DFT results

rev-vdW-DF2 run on rock-salt germanium monoselenide finished: E_form = -0.2 eV/atom [lab value: GeSe (Pnma): formation enthalpy -50.3 kJ/mol, or -0.26066 eV/atom (298.15 K)]
PBEsol run on C15 MgZn₂ in Fd3̄m finished: E_form = -0.1 eV/atom [lab value: MgZn2 (P63/mmc): formation enthalpy -41.4 kJ/mol (298 K, acid solution calorimetry)]